Computed values

When α-quartz SiO2 (P3221) (-2% biaxial strain in the (0001) plane) is calculated with GGA-PBE, the volume per atom is 12.9 A^3/atom. Experiment gives unstrained SiO2 (P3121) a volume of 12.56 Å³/atom (diffraction).

When TaHf3Se2Te6 (P3m1) is calculated with DFT-LDA, the DOS within ~0.4 eV of E_F is 0.526 states/eV per atom.

We ran GGA-PBE on LaYO3 (P3m1) (-1.2% biaxial strain in the (11-20) plane) and found that its volume per atom is 15.0 A^3/atom.

When NaCuB2Te4 (I422) is calculated with PET-OMat-S (machine-learned potential), the formation energy per atom is 0.19 eV per atom.

When trigonal Mg2ZnO3 (P-3m1) (+2% equibiaxial strain in (0001), other strain components zero) is calculated with rigid-ion Morse (force field), the lowest optical-branch frequency at the BZ center (negative for an imaginary mode) is 139.8 cm⁻¹.

We ran PET-MAD-S 1.6 (machine-learned potential) on orthorhombic Nb2CN (Imm2) ((010)-plane biaxial strain: +3%) and found that its strain-induced change in total energy is 34.11 meV atom⁻¹ and its avg. in-plane stress (+ = tension) is 15.76 GPa.

We ran PET-OMAD-S (machine-learned potential) on ZrHfSiGe (Pmm2) (remark: without LO-TO splitting) and found that its ω_max(Γ) is 341 cm⁻¹.

We ran GGA-PBE on tetragonal Mg2SO (P4/mmm) ((001)-plane biaxial strain: +0.5%) and found that its volume per atom is 14.2 A^3/atom.

We ran PET-OMat-S (machine-learned potential) on cubic TiGe (F-43m) and found that its volume per atom is 25.0 A^3/atom.

We ran PBE+D3(BJ) on wurtzite AlN (P63mc) (at 6 GPa) and found that its average electron effective mass is 0.32 m0.

We ran DFT-LDA on rhombohedral ordered Sn0.5Ge0.25Si0.25 (R3m) and found that its volume per atom is 27.1 A^3/atom.

When monoclinic TaTiV2O8 (Cm) is calculated with r²SCAN, the total magnetic moment per atom is 0.25 Bohr magnetons per atom.